Computed values

| Crystal | Symmetry | Method | Result | expt. |
|---|---|---|---|---|
| tetragonal STeZn₂ | P4̄m2 | GGA-PBEsol | lowest optical phonon at the zone centre (negative if imaginary) 67.39 cm⁻¹ | - |
| hexagonal CW | P6₃mc | GGA-PBEsol | volume 12.4 Å³ per atom | CW (P-6m2): volume 10.38 Å³/atom (diffraction) |